Formula & Symmetry & Case & Method & Volume [Å³ per atom] & measured \\
\hline
LaWO4 & I4_1/a & - & DFT (PBEsol) & 13.9 & - \\
TaMoO5 & Pmma & - & PET-MAD-S 1.6 (machine-learned potential) & 12.3 & - \\
SnGeSe2 & R-3m & - & PET-OMAD-S (machine-learned potential) & 23.8 & - \\
Bi & Pnma & - & DFT (PBEsol) & 33.2 & Bi (R-3m): volume = 35.39 Å³/atom (diffraction) \\
Sn4Ge2S3Te3 & P2/m & at 1.5 GPa & PET-MAD-S 1.6 (machine-learned potential) & 26.5 & - \\
Mo3Al4 & I4/mmm & - & DFT (r2SCAN) & 15.2 & - \\
F & I4/m & at 2 GPa & vdW-DF-cx & 13.4 & - \\
MoAl8 & I4/mmm & - & DFT (r2SCAN) & 15.6 & - \\
Ga2In3N5 & C2/m & - & hybrid DFT (HSE06) & 11.3 & - \\
WS3 (tungsten trisulphide) & Pm-3m & - & PET-OMat-S (machine-learned potential) & 25.7 & - \\
Ag7AuGa2Sb & Cm & - & DFT (r2SCAN) & 17.9 & - \\
TiNi4In3 & I4/mmm & - & DFT (r2SCAN) & 14.6 & - \\
Sc6Zn6SnPb2 & C2/m & - & SevenNet-l3i5 (machine-learned potential) & 19.7 & - \\
InSbF6 & C2/m & -3% uniaxial strain parallel to [100] & DFT (r2SCAN) & 17.4 & - \\
C40 moly disilicide & - & biaxially strained by +1.6% in the (10-10) plane & PET-OMat-S+D3(BJ) (machine-learned potential) & 13.4 & unstrained MoSi2 (I4/mmm): volume = 13.42 Å³/atom (diffraction) \\
GeAs2Te4 & R-3m & R-3m order with 20% unlike pairs & r2SCAN+rVV10 & 28.0 & - \\